First-principles data

- Ti5TaAlSnO [Pmn21]: GGA-PBEsol magnetic moment 0.0 μB/atom
- BaW4N6 [Pmm2]: r²SCAN+rVV10 formation energy -0.8 eV atom⁻¹
- monoclinic bismuth niobate (BiNbO<sub>4</sub>) [P2/c, no. 13]: r²SCAN formation energy -2.3 eV atom⁻¹
- tetragonal Cs<sub>2</sub>InAlO<sub>4</sub> [I-4, no. 82]: derived from HSE06, and from the study of self-trapping (r²SCAN, with the carrier's self-interaction removed), with any spin-orbit correction theoretical E<sub>g</sub> (incl. any SOC shift) − STH level depth 2.92 eV
- Mo3OS5 [Cm]: HSE theoretical smallest direct band-gap energy E<sub>g</sub>,dir 1.49 eV, theoretical band gap with SOC 1.47 eV
- monoclinic HgAl<sub>4</sub>O<sub>7</sub>(100) surface [C2/c, no. 15]: r²SCAN ionization potential (IP) 6.7 eV
- CsK3 [P63/mmc], (30-31) surface: r²SCAN (remark: perhaps lowered by a distortion) E<sub>surf</sub> 0.1 J m-2
- hexagonal Pt<sub>2</sub>SnSb [P-6m2, no. 187]: r²SCAN volume 21 Å^3/atom
- rhombohedral Sr<sub>2</sub>Ni<sub>3</sub>(0001) surface [R-3m, no. 166]: RPBE E<sub>ad</sub> of N using RPBE 0.23 eV
- orthorhombic K<sub>2</sub>PdTl<sub>2</sub>(010) surface [Cmce, no. 64], slab: large: learned potential, on a structure that it relaxed and DFT didn't MLIP adsorption energy of H (MLIP-relaxed structure, no DFT relaxation) 0.31 eV, CO adsorption energy from a machine learning potential (structure relaxed with that potential, not DFT) -0.09 eV, MLIP-predicted ΔE_H* − ΔE_CO* on a structure relaxed with the MLIP only 0.41 eV
- monoclinic YNiF<sub>5</sub>(010) surface [C2/c, no. 15]: r²SCAN adsorption energy of CO calculated with this run's functional -0.71 eV, CO bond distance in the adsorbed state 1.124 Å
- monoclinic SrY<sub>4</sub>Si<sub>3</sub>O<sub>13</sub> [P2<sub>1</sub>/m, no. 11]: r²SCAN shear modulus μ 60 GPa, modulus of elasticity in tension 154 GPa
- monoclinic K<sub>3</sub>GdSc<sub>2</sub>O<sub>6</sub> [C2/m, no. 12]: HSE theoretical band gap 5.2 eV
- monoclinic CuTi<sub>15</sub>O<sub>32</sub> [C2/m, no. 12]: r²SCANh (remark: the magnetic order is undecided) site magnetic moment (max.) 1.11 μB, magnetization 0.06 T
- tetragonal TiPtAl<sub>5</sub> [P4/mmm, no. 123]: r²SCAN D<sub>calc</sub> 5.50 g/cc, E<sub>hull</sub> (compound itself excluded from the hull) 80 meV per atom, crystal binding energy relative to isolated atoms 4.64 eV atom⁻¹, electronic DOS g(E<sub>F</sub>) 0.40 per eV per atom
- WP2 [Cmc21]: r²SCAN formation energy -0.4 eV atom⁻¹
- hexagonal La<sub>5</sub>Sn<sub>3</sub>C(11-22) surface [P6<sub>3</sub>/mcm, no. 193]: r²SCAN workfunction 3.1 eV
- Ti7Pd11In2 [P4/mmm], (001) surface: r²SCAN E<sub>ads</sub>(C) from r2SCAN 3.95 eV
- rhombohedral lanthanum oxide (La<sub>2</sub>O<sub>3</sub>) [R-3c, no. 167]: r²SCAN D<sub>calc</sub> 6.14 g/cc, E<sub>hull</sub> (compound itself excluded from the hull) 51 meV per atom, crystal binding energy relative to isolated atoms 6.91 eV atom⁻¹ [observed: La2O3 (P-3m1): cohesive energy = 7.03 eV per atom (with the zero-point motion left in, extrapolated to 0 K, from enthalpies of formation and atomisation); La2O3 (hexagonal La2O3 type, P-3m1): density = 6.57 g/cm³ (X-ray density from lattice constants, X-ray diffraction)]
- orthorhombic Ta<sub>3</sub>O<sub>7</sub>Br [Cmcm, no. 63]: DD-r²SCANH with spin-orbit coupling theoretical band gap 3.7 eV
- trigonal SrLuMgGa<sub>2</sub>Se<sub>6</sub>F [P312, no. 149]: r²SCAN+rVV10 bulk modulus B<sub>0</sub> 48 GPa
- UO2Cl2 [Pnma], (101) surface: r²SCAN+rVV10 E<sub>vac</sub> − E<sub>VBM</sub> (semilocal DFT) 8.14 eV, electron affinity (semilocal DFT) 5.99 eV
- rhombohedral NaZr<sub>2</sub>TaN<sub>4</sub> [R-3m, no. 166]: r²SCAN theoretical band gap 0.0 eV
- LiCuCdGeS4 [Pc]: r²SCAN shear modulus μ 23 GPa, modulus of elasticity in tension 60 GPa
- rhombohedral gallium vanadate (GaVO<sub>4</sub>) [R-3, no. 148]: G0W0@r²SCAN theoretical fundamental band gap from G₀W₀ 4.97 eV
- orthorhombic BaZn(PO<sub>4</sub>)F [Pna2<sub>1</sub>, no. 33]: r²SCAN theoretical band gap 4.8 eV
- tetragonal ThMgSbN [P4/nmm, no. 129]: r²SCAN shear modulus μ 42 GPa, modulus of elasticity in tension 106 GPa
- monoclinic BiAuO<sub>2</sub> [C2/c, no. 15]: r²SCAN D<sub>calc</sub> 9.00 g/cc, crystal binding energy relative to isolated atoms 3.58 eV atom⁻¹, electronic DOS g(E<sub>F</sub>) 0.03 per eV per atom
- monoclinic Y<sub>4</sub>N<sub>2</sub>Po<sub>3</sub> [C2/m, no. 12]: r²SCAN magnetic moment 0.0 μB/atom
- Mg2PtGa [F-43m]: r²SCAN magnetic moment 0.0 μB/atom
- Hf3Si2N6 [P63/mmc]: r²SCAN formation energy -1.5 eV atom⁻¹
- triclinic lutetium tritelluride (LuTe<sub>3</sub>) [P-1, no. 2]: r²SCAN+D4 D<sub>calc</sub> 6.79 g/cc, electronic DOS g(E<sub>F</sub>) 0.173 per eV per atom